First-principles data

| compound | symmetry | system | observed | method | calculated band gap [eV] |
|---|---|---|---|---|---|
| Zr<sub>4</sub>Co<sub>4</sub>BiSb<sub>3</sub> | P-43m | - | - | HSE | 1.47 |
| MnP-type ZrTe | Pnma | (100) surface, 7.4 Å film | - | GGA-PBE | 0.00 |
| CdCl2 | R-3m | - | band gap = 6.4 eV (single crystal, near-normal-incidence reflectance) | LAK | 4.37 |
| TaSiC<sub>2</sub> | P3m1 | - | - | GGA-PBEsol | 0.00 |
| TiNbSiGe | Cm | - | - | GGA-PBE | 0.00 |
| (010)-oriented TiVSi<sub>4</sub> surface | Amm2 | slab thickness = 3.5 Å | - | rVV10 | 0.00 |
| ordered Sc<sub>0.25</sub>In<sub>0.75</sub>N | Pm-3m | - | - | GW (G0W0 from PBE) | 0.43 |
| PbZrS2F2 | P4mm | - | - | HSE06@PBE | 2.55 |